PdRh<sub>2</sub>O<sub>4</sub> (Fd-3m) by DFT-PBE (remark: doubtful) → density of states within about 0.4 eV of the Fermi level 0.854 states/eV per atom
InGaSb<sub>2</sub> (P3m1) by DFT-PBEsol → lowest optical phonon at the zone centre (negative if imaginary) 31.15 cm⁻¹
Ni<sub>4</sub>GeSi<sub>3</sub> (R3), biaxially strained by +1.5% in the (0001) plane by MACE-MPA-0 (machine-learned potential) → energy relative to the unstrained cell 3.607 meV/atom, mean in-plane stress, positive in tension 3.208 GPa
A-type Y2O3 (P-3m1), at 5 GPa by PBE0 → calculated smallest direct gap 6.872 eV [lab value: Y2O3 (cubic bixbyite, Ia-3) at ambient pressure: optical gap 5.71 eV (powder, diffuse reflectance)]
Ti4GeSi7 (C2), +2.4% uniaxial strain along [001], other dimensions held by DFT-PBE → density of states within about 0.4 eV of the Fermi level 0.393 states/eV per atom, energy relative to the unstrained cell 9.304 meV/atom, uniaxial stress, positive in tension 8.283 GPa
K<sub>4</sub>AlTaCl<sub>12</sub> (R-3m), biaxially strained by +0.8% in the (10-10) plane by DFT-PBEsol → strain normal to the (10-10) plane -0.455 %
CdHgSe<sub>2</sub> (P-4m2) by DFT-PBEsol → energy of formation -0.40 eV per atom
FeIr (R-3m), biaxially strained by -1.5% in the (0001) plane by DFT-PBEsol → volume 12.5 Å³ per atom
La<sub>2</sub>AuCoSb<sub>4</sub> (P-4m2), biaxially strained by +1.5% in the (001) plane by DFT (LDA) → net moment 0.19 μB per atom
PbPSe3 (P21/c) by DFT-PBE → volume 27.4 Å³ per atom
In<sub>3</sub>GaN<sub>4</sub> (Pm) by DFT-PBE → volume 14.9 Å³ per atom
WSnS2Se2 (P-6m2) by PBE+D3(BJ) → volume 20.8 Å³ per atom
NaSb<sub>2</sub>NbO<sub>6</sub> (P4mm) by GW (G0W0@PBE) → calculated band gap 1.30 eV
TlGaPAs (Pmm2), +1% uniaxial deformation along [001] by PET-MAD-S 1.6 (machine-learned potential) (remark: without LO-TO splitting) → top optical phonon 306 cm⁻¹
Mg4SeTe3 (P3m1), -0.5% biaxial strain in the (0001) plane by DFT (LDA) → volume 30.4 Å³ per atom
Co<sub>5</sub>Ag<sub>2</sub>Cu (P3m1) by DFT (LDA) → net moment 0.97 μB per atom
titanium dioxide (TiO<sub>2</sub>) (Fd-3m), biaxially strained by +2.4% in the (001) plane by Buckingham (force field) → energy relative to the unstrained cell 2.543 meV/atom, mean in-plane stress, positive in tension 0.675 GPa
TaNb2C3 (Cm) by PET-MAD-S 1.6 (machine-learned potential) → lowest optical phonon at the zone centre (negative if imaginary) 123.0 cm⁻¹
KScTi<sub>2</sub>O<sub>6</sub> (Pmm2) by PW91 → calculated band gap 2.90 eV
CsCl-type osmium monosilicide by DFT-PBEsol (remark: without LO-TO splitting) → top optical phonon 248 cm⁻¹
layered hexagonal aluminum nitride (P6<sub>3</sub>/mmc), input structure in space group P63/mmc by DFT-PBE → lattice constant a 3.312 Å, lattice constant c 4.187 Å, density 3.422 g/cm³, mean distance to the nearest neighbour 1.912 Å, shortest distance from Al to another atom 1.912 Å [lab value: AlN (P63mc): density 3.25 g/cm³ (ceramic)]
ZrSeTe (P3m1) by DFT (LDA) → elastic constant C13 15.76 GPa, elastic constant C33 55.18 GPa, elastic constant C44 19.19 GPa, Poisson's ratio (Hill average) 0.218
Al<sub>6</sub>N<sub>5</sub>P (P3m1) by PET-MAD-S 1.6 (machine-learned potential) (remark: without LO-TO splitting) → top optical phonon 828 cm⁻¹
HfSc<sub>3</sub> (P-6m2) by DFT-r2SCAN → density of states within about 0.2 eV of the Fermi level 1.732 states/eV per atom, mean Fermi velocity 2.077 10⁵ m/s
MgAlCH (P4/mmm), +0.75% uniaxial deformation along [110] by SevenNet-0 (machine-learned potential) (remark: doubtful: it relaxed to a cell whose proportions differ from the given one's by over 8%) → lowest optical phonon at the zone centre (negative if imaginary) 180.6 cm⁻¹
trigonal Re1 S3 Te1 V1 (#156), on the lattice of MoReS3Te by vdW-DF-cx → density of states within about 0.2 eV of the Fermi level 0.725 states/eV per atom, spin polarisation near the Fermi level -24.53 %, largest spin moment on one atom 0.616 μB
β-silicon nitride, biaxially strained by +1.2% in the (0001) plane by HSE06@PBE → calculated band gap 5.89 eV [lab value: unstrained Si3N4 (amorphous): band gap 5.0 eV (approximate value)]
Sr<sub>2</sub>TiGeO<sub>6</sub> (Fm-3m) by MACE-MPA-0 (machine-learned potential) → shear modulus (Hill average) 111.4 GPa, Young's modulus (Hill average) 273.7 GPa, elastic constant C11 295.6 GPa, elastic constant C12 103.7 GPa, elastic constant C44 123.2 GPa
LaVBiO<sub>6</sub> (P-31c) by DFT-r2SCAN → net moment 0.00 μB per atom
PbPt2S2Te (P-4m2) by PET-OMAD-S (machine-learned potential) → lowest optical phonon at the zone centre (negative if imaginary) 10.42 cm⁻¹
HgGaS<sub>2</sub> (P-6m2) by PBE+D3(BJ) → energy of formation -0.26 eV per atom
AuInSn (P3m1) by PET-OMat-S (machine-learned potential) (remark: doubtful: it relaxed to a cell whose proportions differ from the given one's by over 8%) → elastic constant C11 47.83 GPa, elastic constant C12 39.89 GPa, elastic constant C13 41.15 GPa, elastic constant C33 60.03 GPa, elastic constant C44 15.89 GPa